First-principles data

AlSnTe<sub>3</sub> (P-31m), (0001) plane strained biaxially by +1% by r2SCAN+rVV10 -> atomic volume 33 Å³/atom
Al<sub>3</sub>GaN<sub>2</sub>PAs (Cm) by r2SCAN+SOC -> E<sub>form</sub> -0.7 eV atom⁻¹
Ti<sub>2</sub>Ni (I4/mmm), (001) plane strained biaxially by +1.2% by r2SCAN+rVV10 -> atomic volume 14 Å³/atom [measured: unstrained Ti2Ni (Fd-3m): volume = 14.94 Å³/atom (diffraction)]
CsAlSeS (Ama2), +1% [001] uniaxial strain by r2SCAN -> ε<sub>s</sub> 7
Ta<sub>4</sub>CSb<sub>2</sub>P (P-3m1) by PBEsol -> E<sub>form</sub> -0.3 eV atom⁻¹
HfTiN<sub>2</sub>S (I4mm) by PET-OMAD-S (machine-learned potential) -> E<sub>form</sub> -1.5 eV atom⁻¹
SrGa<sub>2</sub>Bi (P4/mmm) by PET-MAD-S 1.6 (machine-learned potential) -> bulk modulus B<sub>0</sub> 38 GPa
Cs2Cd2SSe2 (C2/m), -2% biaxial strain in the (100) plane by HSE06 -> frequency of the lowest Γ-point optical mode (negative values denote imaginary frequencies) 31.20 1/cm